{"formula": "Ba2CuBi", "sg": "Fm-3m", "xc": "HSE06", "volume per atom [Å³ per atom]": 36.6}
{"formula": "TbNi2Sb2", "sg": "P4/nmm", "xc": "r2SCAN", "volume per atom [Å³ per atom]": 19.2}
{"formula": "alpha-Na3PO4", "sg": "P-421c", "xc": "r2SCAN", "formation energy per atom [eV/atom]": -2.34, "experiment": "formation enthalpy -2.4791 eV/atom (298 K)"}
{"formula": "alpha-lithium metaaluminate", "sg": "R-3m", "case": "gap: HSE06, wavelength: 589, thickness: 500", "xc": "r2SCAN with independent particles and HSE06's gap, at 589 nm", "real part of the refractive index at 589 nm (provided the direct gap exceeds the photon energy)": 1.68, "refractive-index anisotropy Δn at 589 nm (when below the direct energy gap)": 0.020}
{"formula": "LiPd", "sg": "R-3m", "xc": "r2SCAN", "volume per atom [Å³ per atom]": 13.7, "experiment": "LiPd (P-6m2): volume 13.70 Å³/atom (diffraction)"}
{"formula": "SrAlSiN3", "sg": "Cc", "xc": "r2SCAN", "calculated E_g^dir [eV]": 3.96}
{"formula": "SrBr2·H2O", "sg": "Pnma", "xc": "HSE06", "calculated band gap E_g [eV]": 5.62}
{"formula": "Th6Pd5Au3", "sg": "R3", "xc": "r2SCAN", "volume per atom [Å³ per atom]": 23.4}
{"formula": "AgHg3", "sg": "Pm-3m", "xc": "r2SCAN", "formation energy per atom [eV/atom]": 0.10}
{"formula": "zinc-blende CdSe", "sg": "F-43m", "xc": "r2SCAN+D4, averaged at 300 K", "direction-averaged hole mass [mₑ]": 0.76, "experiment": "CdSe (P63mc): hole mass 0.6 m_e"}
{"formula": "CaI3(SCN)", "sg": "P21", "xc": "derived from perturbation theory for the dielectric response (r2SCAN)", "in-plane birefringence": 0.837}
{"formula": "ordered NaMgBr1.5Cl1.5", "sg": "R3", "case": "compare: mixture", "xc": "LDA", "volume in the local-density approximation [Å³ per atom]": 23.00, "LDA formation energy [eV/atom]": -1.753}
{"formula": "Ti6IrSb", "sg": "Pm-3", "xc": "r2SCAN", "calculated density [g cm⁻³]": 7.55, "energy relative to competing phases [meV per atom]": 16, "energy of cohesion [eV/atom]": 5.23, "Fermi-level density of states [per eV per atom]": 1.18}
{"formula": "Rb2SnTe5", "sg": "I4/mcm", "xc": "PBE", "effective electron mass m_n* in the direction of lowest mass [mₑ]": 0.402, "largest principal value of the conduction-band effective mass tensor [mₑ]": 0.516, "m*_DOS,e [mₑ]": 0.525, "energy of the next band above the CBM at the same k-point, relative to the CBM [eV]": 0.27, "lowest hole effective mass in any crystal direction [mₑ]": 2.781, "maximum eigenvalue of the hole effective-mass tensor [mₑ]": 3.052}
{"formula": "Li3MnCuAs2", "sg": "P63mc", "xc": "r2SCAN", "m*_DOS,e [mₑ]": 2.43, "effective electron mass m_n* in the direction of lowest mass [mₑ]": 0.74, "largest principal value of the conduction-band effective mass tensor [mₑ]": 1.40, "energy of the next band above the CBM at the same k-point, relative to the CBM [eV]": 0.01, "hole density-of-states effective mass [mₑ]": 1.38, "lowest hole effective mass in any crystal direction [mₑ]": 0.21}
{"formula": "ScSiBr", "sg": "P-3m1", "xc": "PBE", "total magnetic moment per atom [μ_B/atom]": 0.00}